SnSi6C (P-42m), +1.2% biaxial strain in the (001) plane by DFT (r2SCAN) => atomic volume 18.9 Å³ per atom
rhombohedral W2NiAl3 (R-3m) by hybrid DFT (HSE06) => electronic DOS in a window of about ±0.2 eV centered on the Fermi energy 0.296 states/eV per atom, Hill-averaged shear modulus GH 144.9 GPa, Hill Young's modulus EH 353.9 GPa, C11 385.7 GPa, C12 108.2 GPa, C13 107.6 GPa
tetragonal Co2HfSi2 (I4/mmm), +1% biaxial strain in the (110) plane by DFT (PBEsol) => electronic DOS in a window of about ±0.2 eV centered on the Fermi energy 0.506 states/eV per atom, energy difference ΔE with respect to the unstrained lattice 3.415 meV atom⁻¹, average in-plane normal stress (+ tensile, − compressive) 4.215 GPa
post-perovskite MgGeO3, +2% biaxial strain in the (010) plane by hybrid DFT (HSE06) => calculated E_gap 4.32 eV [experimental value: unstrained MgGeO3 (Pbca): optical gap 5.68 eV (polycrystal, 295 K, diffuse reflectance)]
cubic PtPdAl2 (Fm-3m) by DFT (r2SCAN) => a 6.115 Å, crystallographic density Dx 10.32 g/cm3, mean nearest-neighbour (NN) spacing 2.648 Å
tetragonal LaMg2Si2 (I4/mmm) by MS2 => electronic DOS in a window of about ±0.2 eV centered on the Fermi energy 0.428 states/eV per atom
monoclinic InAl2GaPSb3 (Cm) by hybrid DFT (HSE06) => atomic volume 28.1 Å³ per atom
cubic Na3TeF (Pm-3m) by r²SCAN+D4 (remark: without LO-TO splitting) => maximum zone-center phonon frequency (no LO-TO splitting) 249 cm^-1
rhombohedral PdGe (R-3m) by AM05 => atomic volume 17.1 Å³ per atom [experimental value: PdGe (Pnma): volume 15.75 Å³/atom (diffraction)]
rhombohedral Ga5AlP2As4 (R3) by hybrid DFT (HSE06) => lowest optical phonon frequency at Γ (imaginary shown as negative) 68.82 cm^-1
orthorhombic BaMg2O3 (Immm), -0.75% biaxial strain in the (010) plane by HSEsol => calculated E_gap 4.61 eV
tetragonal Pd2Au2Zn (I4/mmm) by PET-OMAD-S (machine-learned potential) => Hill-averaged shear modulus GH 44.04 GPa, Hill Young's modulus EH 121.4 GPa, C11 211.9 GPa, C12 131.2 GPa, C13 155.5 GPa, C33 193.8 GPa
trigonal CrTiSi3C5 (P3m1) by DFT (r2SCAN) => magnetic moment 0.20 Bohr magnetons per atom
tetragonal Ca6MgCd3Ga2 (I4mm) by SevenNet-0 (machine-learned potential) => C44 15.92 GPa, isotropic Poisson ratio (VRH) 0.322, polycrystalline P-wave velocity 3.601 km/s, shear sound speed (polycrystalline) 1.845 km/s, Debye temperature derived from elastic moduli 203.3 K
tetragonal Ba3Ca2Bi2O2 (P-4m2) by HSE12s => lowest optical phonon frequency at Γ (imaginary shown as negative) -193.1 cm^-1
monoclinic ordered Sc0.75Al0.25N (C2/m) by HSEsol => calculated E_gap 1.28 eV
trigonal TiW2O8 (P-3m1) by rVV10 => atomic volume 15.3 Å³ per atom
Ti2TaMo3 (Pm) by DFT (PBEsol) => calculated E_gap 0.00 eV
BeCu2GeTe4 (I-42m) by PET-OMAD-S (machine-learned potential) => ΔHf -0.10 eV per atom
monoclinic Cd2Hg3ZnS6 (Cm) by hybrid DFT (HSE06) => average nearest-neighbor distance around Hg (CN = 4) 2.552 Å
cubic ScReNi4 (F-43m) by DFT (r2SCAN) => crystallographic density Dx 10.24 g/cm3, mean nearest-neighbour (NN) spacing 2.509 Å, a 6.712 Å, average nearest-neighbor distance at the 16-coordinate Re site 2.813 Å
BaSrZnAg (F-43m) by DFT (r2SCAN) => electron-phonon resistivity at 300 K 37.2 μΩ cm
Ti6AlSiC4 (P-6m2) by r²SCAN+rVV10+SOC => ΔHf -0.96 eV per atom
monoclinic CuAl6 (C2/m) by MACE-MPA-0 (machine-learned potential) => atomic volume 15.7 Å³ per atom
monoclinic Ca4TaSbN6 (C2) by hybrid DFT (HSE06) => calculated E_gap 2.50 eV
orthorhombic SnGeC (F222) by DFT (LDA) => electronic DOS in a window of about ±0.4 eV centered on the Fermi energy 0.367 states/eV per atom, highest zone-center phonon frequency of the computed cell 666.4 cm^-1
monoclinic TlAsF4 (C2) by SevenNet-l3i5 (machine-learned potential) => Hill-averaged shear modulus GH 5.14 GPa, Hill Young's modulus EH 12.93 GPa, isotropic Poisson ratio (VRH) 0.257, polycrystalline P-wave velocity 1.832 km/s, shear sound speed (polycrystalline) 1.048 km/s, Debye temperature derived from elastic moduli 125.7 K
tetragonal PbSi4C5 (I-4) by DFT (PBEsol) => hole eff. mass (directional harmonic avg.) 0.489 mₑ, Hill-averaged shear modulus GH 152.1 GPa, Hill Young's modulus EH 361.6 GPa, C11 365.8 GPa, C12 91.26 GPa
TiCu2Al (P4mm) by DFT (r2SCAN) => electron-phonon resistivity at 300 K 21.4 μΩ cm
tetragonal TiZrSb (I4/mmm) by r²SCAN+SOC => atomic volume 21.0 Å³ per atom
AgIn3As2Se2 (P-4m2) by MS0 => ΔHf -0.33 eV per atom
tetragonal CaNiN (P42/mmc) by DFT (PBEsol) => atomic volume 14.3 Å³ per atom [experimental value: volume 14.98 Å³/atom (diffraction)]